According to r2SCAN+rVV10, olivine-type Mg₂SiS₄ (ISPIN = 1) has a V/N of 20 Å³ per atom.
At the RPBE level, the monoclinic Ni₃ScGe₂(113̄) surface (No. 12) shows an E_ads of OH (RPBE) of -0.77 eV, a chlorine adsorption energy calculated with the RPBE functional of -1.53 eV and a RPBE ΔΔE_ads (Cl − OH) of -0.765 eV.
At the DD-r2SCANH with spin-orbit coupling level, tetragonal ZnHgMg₂S₄ (No. 121) shows an Eg^dir − Eg (DD-r2SCANH) of 0.00 eV.
At the HSE06 level, tetragonal platinum monosulfide (No. 84) shows a calculated Eg^dir of 1.39 eV, a calculated Eg (with SOC) of 1.21 eV, a D_calc of 11.05 g/cm^3 and an energy relative to competing phases of 53 meV atom⁻¹. In the lab, PtS (P42/mmc) shows a band gap of 1.4 eV (powder, diffuse reflectance) and an optical gap of 0.8 eV (300 K, direct). In the lab, PtS (cooperite, tetragonal, P42/mmc) shows a density of 10.04 g/cm³.
According to HSE06, orthorhombic Zn₂BaO₃ (No. 71) has a ΔEf of -1.9 eV/atom.
According to r2SCAN, rhombohedral WZnF₆ (No. 148) has a calculated Eg of 0.7 eV.
According to HSE06, orthorhombic ScSbS₃ (No. 62) has a calculated Eg^dir of 2.19 eV.
At the r2SCAN level, tetragonal Sn₇Be₁₆WGe₈As₃₂ (No. 81) (remark: the magnetic order is undecided) shows a largest local moment of 1.06 μ_B, a spontaneous magnetization of 0.02 T and an energy change from FM to the most stable non-FM ordering of -1 meV per magnetic atom.
According to r2SCAN+rVV10, orthorhombic CuSr₂F₆ (No. 64) has a V/N of 13 Å³ per atom. Measurements on it find a volume of 14.88 Å³/atom (diffraction).
According to r2SCAN, tetragonal Sn₃La₆O₂ (No. 139) has an E_surf for the lowest-energy termination of the most easily formed face of 0.54 J m⁻² and an electron work function for the energetically most favorable surface orientation and termination of 2.79 eV.
At the r2SCAN level, orthorhombic Ga₉Rh₂Sc₃ (No. 71) shows a bulk modulus K of 116 GPa.
According to the study of adsorption in HSE06+D4 (starting from r2SCAN's structures), the (001) surface of Ti5AlPb2 (I4/mcm) has a hydrogen adsorption energy E_ads at the HSE06-D4 level of -1.14 eV.
At the r2SCAN level, the tetragonal AgYTe₂(001) surface (No. 113) shows a VBM depth below vacuum of 5.3 eV.
At the band alignment in G0W0 (on r2SCAN's bands) level, the monoclinic SiTeS(100) surface (No. 14) shows a G0W0 ionization potential of the most stable surface of 6.70 eV and an E_vac − E_CBM (G0W0, most stable face) of 3.43 eV.
According to r2SCAN, tetragonal SnBeAg₂Te₄ (No. 121) has a modulus of rigidity (G) of 17 GPa and a Young's modulus of 44 GPa.
At the r2SCAN level, CdZn7O8 (P3m1) shows a D_calc of 5.89 g/cm^3, an energy relative to competing phases of 23 meV atom⁻¹ and a cohesive energy Ec of 3.70 eV/atom.
According to r2SCAN, the tetragonal AlGaMgO₄(001) surface (No. 91) has a surface formation energy of 1.8 J m⁻².
At the PBEsol level, LaNi4Cu (Cmmm) shows a magnetic moment per atom of 0.0 μ_B/atom.
At the a learned potential, on slabs that it relaxed and DFT didn't level, tetragonal BiIn₂As (No. 115) (face: (0 0 1)) shows an average surface energy of the equilibrium crystal shape from slabs relaxed with a machine-learned potential rather than DFT of 0.52 J m⁻², a relative area of the predominant {hkl} family on the equilibrium crystal shape (ECS), from MLIP-optimized slabs without DFT reoptimization of 53 %, an equilibrium crystal shape (ECS) flatness (slabs relaxed by ML potential, not DFT) of 1.02, an elongation of the equilibrium crystal shape from slabs relaxed with a machine-learned potential rather than DFT of 1, a Wulff shape sphericity (MLIP-relaxed slabs, no DFT relaxation) of 0.94 and a relative area of the {001} form in the equilibrium morphology (slabs optimised with a machine-learning force field, not by DFT) of 0.00 %.
At the r2SCAN level, the tetragonal Nb₄TaSb₄(110) surface (No. 87) shows a surface formation energy of 0.8 J m⁻².
According to r2SCAN+rVV10, the (110) surface of Sc4TiCo5 (P4/mmm) (no spin) has a surface formation energy of 2.1 J m⁻².
At the r2SCAN+U level, triclinic Mo₃CoK₄O₁₂ (No. 2) shows a calculated Eg^dir of 3.42 eV.
At the r2SCAN level, the orthorhombic Ba₂Si₅N₈(100) surface (No. 31) shows a VBM depth below vacuum of 5.0 eV.
At the DD-r2SCANH with spin-orbit coupling level, BeZnSi2As4 (I-4) shows an Eg^dir − Eg (DD-r2SCANH) of 0.02 eV.